We ran r2SCAN meta-GGA on tetragonal Ca3LaGe8 in P-4m2, No. 115 (-0.5% biaxial strain in the (100) plane) and found that its volume is 23.6 Å³/atom.

When α-Sn in Fd-3m, No. 227 is calculated with GFN1-xTB (tight binding), the volume is 34.4 Å³/atom. Experimentally, it has a volume of 34.19 Å³/atom (diffraction).

We ran GGA-PBEsol on BaScAg2Sb4 in P4mm and found that its volume is 26.3 Å³/atom.

We ran DFT-LDA on fcc Sb in Fm-3m and found that its volume is 26.4 Å³/atom. Measurements on it find a volume of 24.49 Å³/atom (diffraction).

We ran rigid-ion Morse (force field) on MgZn3O4 in Pm (-0.75% biaxial strain in the (010) plane) and found that its volume is 11.7 Å³/atom.

When monoclinic CuZr in Cm, No. 8 (+3% biaxial strain in the (010) plane) is calculated with GGA-PBEsol, the volume is 17.3 Å³/atom.

We ran RPBE on orthorhombic HfNbSi4 in F222, No. 22 and found that its volume is 15.6 Å³/atom.

We ran rev-vdW-DF2 on orthorhombic PbSnS2 in Pmc2_1, No. 26 and found that its volume is 25.4 Å³/atom.

We ran SCAN on anatase (TiO2) and found that its volume is 11.4 Å³/atom. In the lab, it shows a volume of 11.36 Å³/atom (diffraction).

We ran GGA-PBEsol on monoclinic NaGeI3 in P2_1/m, No. 11 (remark: doubtful: it relaxed to a cell whose proportions differ from the given one's by over 8%) and found that its volume is 36.1 Å³/atom.

We ran GGA-PBEsol on cubic Cs2AgSbBr6 (-2% biaxial strain in the (001) plane) and found that its volume is 33.2 Å³/atom.

We ran DFT-LDA on tetragonal PbSnSeTe in P4/mmm, No. 123 (+3% biaxial strain in the (001) plane) and found that its volume is 30.7 Å³/atom.

When δ-TiN (-0.8% uniaxial strain along [001]) is calculated with GFN1-xTB (tight binding), the volume is 9.1 Å³/atom. When unstrained TiN (Fm-3m) is measured, the volume is 9.49 Å³/atom (diffraction).

We ran MEAM (force field) on orthorhombic MnCoFe6 in Pmm2, No. 25 (at 12 GPa) and found that its volume is 11.1 Å³/atom.

When monoclinic AlSbP2F2 in P2/m, No. 10 is calculated with GGA-PBEsol, the volume is 18.7 Å³/atom.

When monoclinic Na5InSe2S2 in P2_1, No. 4 (-1% uniaxial strain along [001]) is calculated with PET-MAD-S 1.6 (machine-learned potential), the volume is 24.7 Å³/atom.

We ran GGA-PBEsol on trigonal Mn2NiSSe2 in P3m1, No. 156 and found that its volume is 16.0 Å³/atom.

When monoclinic ScGa3Al4N8 in Cm, No. 8 is calculated with MACE-MPA-0 (machine-learned potential), the volume is 11.5 Å³/atom.

We ran PBE+D3(BJ) on trigonal HfSnS4 in P3m1, No. 156 (+1% biaxial strain in the (0001) plane) and found that its volume is 22.6 Å³/atom.

When rhombohedral HfTiC in R3m, No. 160 (+1% biaxial strain in the (10-10) plane) is calculated with PET-OMAD-S (machine-learned potential), the volume is 14.7 Å³/atom.

When rhombohedral PtCu6 in R-3m, No. 166 (at 10 GPa) is calculated with MEAM (force field), the volume is 11.8 Å³/atom.

When hexagonal LiCdC12 in P6/mmm, No. 191 is calculated with PET-OMAD-S (machine-learned potential), the volume is 12.5 Å³/atom.

We ran GGA-PBEsol on simple cubic BaBiO3 and found that its volume is 16.5 Å³/atom. Measurements on BaBiO3 (C2/m) find a volume of 16.42 Å³/atom (diffraction).

We ran r2SCAN meta-GGA on monoclinic GaAl3Sb2As2 in Pm, No. 6 (+1% uniaxial strain along [010]) and found that its volume is 26.1 Å³/atom.